Computed values

Crystal & Symmetry & System & expt. & Theory & Remark & Result \\
\hline
Ir1 Nb1 Ta1 & Cmm2, no. 35 & (001) facet & - & DFT-r2SCAN & on the second side of (001), C next to Nb, H to Nb and Ta & r2SCAN energy of CH4 fragments coadsorbed on neighboring sites -0.95 eV \\
Hg1 O6 Sb2 & P-31m, no. 162 & - & - & DFT-HSE06 & - & computed E_gap 2.15 eV \\
wurtzite-derived zinc antimony nitride & Cmc2_1, no. 36 & - & Zn2SbN3 (alloy, P63mc): band gap 1.55 eV (film, 4.25 K, near-band-edge photoluminescence) & HSEsol & - & computed direct band gap 1.62 eV; mass density 6.47 g cm⁻³; energy relative to competing phases 74 meV atom⁻¹ \\
Ag2 Hf6 Hg4 N3 & C2/m, no. 12 & (13-2) facet & - & DFT-r2SCAN & - & surface energy γ 1.32 J/m2 \\
indium(II) selenide & P-3m1, no. 164 & - & InSe (phase not stated): bulk modulus 24 GPa & r2SCAN+rVV10 & - & K_0 28 GPa \\
Ge1 Ni12 Sn2 Zn9 & Pmmm, no. 47 & - & - & DFT-r2SCAN & - & net magnetic moment μ 0.00 μ_B/atom \\
Hf1 O2 Se2 Zr1 & P2_1, no. 4 & - & - & DFT-r2SCAN & - & K_0 137 GPa \\
C3 In1 Se6 Ta6 & P-31m, no. 162 & - & - & DFT-r2SCAN & - & K_0 51 GPa \\
Sn2GeO6 & P42/mnm & - & - & DFT-r2SCAN & - & K_0 220 GPa \\
sodium pentafluoroorthotellurate & P-1, no. 2 & - & - & DFT-HSE06 & - & computed E_gap 4.34 eV \\
Bi8Al2CrSi9O36 & P1 & - & - & DFT-r2SCAN & - & K_0 53 GPa \\
Hf15 O32 W1 & P1, no. 1 & (01-1) facet & - & DFT-r2SCAN & - & surface energy γ 1.67 J/m2 \\
Cu1 Ir1 Pt14 Si8 & P-42m, no. 111 & - & - & OFR2 & - & net magnetic moment μ 0.00 μ_B/atom \\
As1 Fe2 P3 & Pm, no. 6 & - & - & r2SCAN+rVV10 & - & K_0 182 GPa \\
RbRhSnO4 & P21/m & - & - & DFT-r2SCAN & - & formation energy per atom -1.56 eV per atom \\
Mg2 Ni1 Rh1 & Fm-3m, no. 225 & - & - & DFT-r2SCAN & - & mean formation energy of a set of vacancies 1.09 eV \\